Computed values

vdW-DF run on CS2 (P42/mnm), +0.75% biaxial strain in the (001) plane finished: lowest optical phonon at the zone centre (negative if imaginary) = 64.10 cm⁻¹
SOGGA run on monoclinic AuCu4Ag2In2 (C2/m) finished: formation energy = -0.02 eV per atom
r2SCAN+D3(BJ)-ATM+SOC run on ferroelectric thiourea (thiocarbamide) finished: volume = 10.7 Å³ per atom
PBEsol run on tetragonal Ca4Bi2O (I4/mmm), +3.6% shear strain between [001] and [100] finished: hole mass (harmonic mean over directions) = 0.187 m_e, energy relative to the unstrained cell = 2.539 meV/atom, shear stress = 0.874 GPa
r2SCAN run on rhombohedral RbSmO2 (R-3m), +1.5% uniaxial strain along [0001], other dimensions held finished: density of states within about 0.2 eV of the Fermi level = 1.323 states/eV per atom, mean Fermi velocity = 0.241 10⁵ m/s, spin polarisation near the Fermi level = 100 %, largest spin moment on one atom = 4.882 μB
r2SCAN run on Zr5Te4 (I4/m), +1.6% biaxial strain in the (001) plane finished: volume = 25.9 Å³ per atom [experimental value: unstrained Zr5Te4 (I4/m): volume 24.74 Å³/atom (293 K, diffraction)]
MACE-MPA-0 (machine-learned potential) run on LiIr2NaO6 (R3) finished: lowest optical phonon at the zone centre (negative if imaginary) = 119.2 cm⁻¹
HSE06+D3 run on triclinic C14H12N2S4 (P-1), at 2 GPa (remark: doubtful) finished: mean electron effective mass = 1.80 electron masses
HSE06 run on tetragonal Mg4RuCu3 (P4/mmm) finished: formation energy = -0.08 eV per atom
HSE06 run on stannite CZGeSe finished: volume = 22.1 Å³ per atom [experimental value: volume 21.73 Å³/atom (diffraction)]
HSE06 run on Sc5Ag4Sn (P4/mmm) (remark: doubtful: the average over energy may be far from the value at the Fermi level itself, and can even change the other way) finished: density of states within about 0.2 eV of the Fermi level = 0.558 states/eV per atom
r2SCAN run on tetragonal Hf3Mn2Ag (P4/mmm) finished: volume = 16.9 Å³ per atom
r2SCAN run on cubic MgSc3O (Pm-3m) finished: volume = 18.1 Å³ per atom
PBEsol run on trigonal CrIrGa (P3m1) (remark: doubtful) finished: lowest optical phonon at the zone centre (negative if imaginary) = 88.70 cm⁻¹
PBEsol run on trigonal Sr3Fe2SnS9 (P-3m1) finished: net magnetic moment = 0.36 μB per atom
r2SCAN run on monoclinic In2AlP2As (Cm) finished: bulk modulus = 71 GPa